DFT results

In₃GaP₃As (Cm), +2.4% biaxial strain in the (001) plane, other dimensions held / r2SCAN+D4 / computed energy band gap 0.5 eV
gallium monosulfide (GaS) (R3̄m), -1% uniaxial strain along [11-20] / r2SCAN+D3(BJ) / computed energy band gap 2.0 eV [measured: GaS (3-layer polytype, R-3m): band gap 2.55 eV (film, room-temperature photoluminescence)]
rutile-type tungsten(IV) oxide, +1% biaxial strain in the (100) plane, other dimensions held / HSEsol+SOC / computed energy band gap 0.0 eV
Ba₂CaNbO₆ (C2/m), -3% uniaxial strain along [100] / HSE / computed energy band gap 0.0 eV
NbMoRuNi (P1̄) / r2SCAN+rVV10 / computed energy band gap 0.0 eV
K₃AuSe₂ (R3̄c) / DSH / computed energy band gap 4.2 eV
yttrium monoaluminate (YAlO₃) (R3̄c) / DD-RSH-CAM / computed energy band gap 8.3 eV
CaPd₂Zn₂ (I4/mmm) / HSE12 / computed energy band gap 0.0 eV
monobromosilane (SiH₃Br) (Cmc2₁), at 3 GPa / LDA (remark: doubtful: it relaxed to a cell whose proportions differ from the given one's by over 8%) / computed energy band gap 3.4 eV
SrMo₂Si₂C (P4/mmm), +3.6% shear strain between [100] and [001] / BLYP / computed energy band gap 0.0 eV
Y2C electride (R-3m) / HSEsol / computed energy band gap 0.0 eV [measured: band gap 0 eV (metallic, no gap)]
Pt₅Li (P4/mmm) / HSE / computed energy band gap 0.0 eV
CaAgSeI (R3̄m), on the lattice of CaAgTeI / LDA / computed energy band gap 1.3 eV
RbScO₂ (P6₃/mmc), at 1.5 GPa / LDA (VWN) / computed energy band gap 3.4 eV
Na₂Ga₂O₂SSe (Pm), -1% biaxial strain in the (001) plane / HISS / computed energy band gap 4.0 eV
AuS₂Cl (C222₁) / HSE06+D3 / computed energy band gap 1.7 eV
ZrTiSi₂O₈ (Immm) / GGA-PBEsol / computed energy band gap 1.3 eV
Mg₄Si₃GeN₈ (P1), +2.4% uniaxial strain along [010], other dimensions held / PBEsol+D3(BJ) / computed energy band gap 3.5 eV
Zn₃Si (Cmmm) / GGA-PBEsol / computed energy band gap 0.0 eV
ordered Ba₀.₅Ca₀.₅ (Pmmn), on the lattice of BaSr / HSE12s / computed energy band gap 0.0 eV
tungstic oxide (WO₃) (P4̄2₁m) / B3LYP / computed energy band gap 2.9 eV [measured: WO3 (P21/c): band gap 2.7 eV (n-type)]
BaZnBO₃F (P6̄) / r²SCAN / computed energy band gap 4.2 eV [measured: optical gap 5.56 eV (UV cut-off)]
Zr₂N (P3̄1m), on the lattice of Zr2O / HSE / computed energy band gap 0.0 eV
Pd2Ni4ZnCd5 (I4/mmm) / HSE / computed energy band gap 0.0 eV
LiSn₂Br₅ (P1) / evGW0@r2SCAN / computed energy band gap 3.1 eV
CuInSe2 (P-4m2) / HSE12s / computed energy band gap 0.9 eV [measured: CuInSe2 (I-42d): band gap 1.06 eV (0 K)]
aluminium monotelluride (AlTe) (R3̄m), -1.5% biaxial strain in the (0001) plane / LDA / computed energy band gap 1.0 eV
orthorhombic tungsten diphosphide, +2% biaxial strain in the (100) plane / HSEsol+SOC / computed energy band gap 0.0 eV [measured: unstrained WP2 (Cmc21): band gap 0 eV (a metal, no gap)]
ordered Cs₁.₅Rb₀.₅S (P4̄m2) / r2SCAN0 / computed energy band gap 3.6 eV
MnGaGe (P4/nmm), +2.25% shear strain between [110] and [001] / LDA / computed energy band gap 0.0 eV
ordered Hf₀.₅Zr₀.₅V₅ (C2/m) / HSE / computed energy band gap 0.0 eV
CsVN₂ (Fd3̄m) / SCAN / computed energy band gap 0.7 eV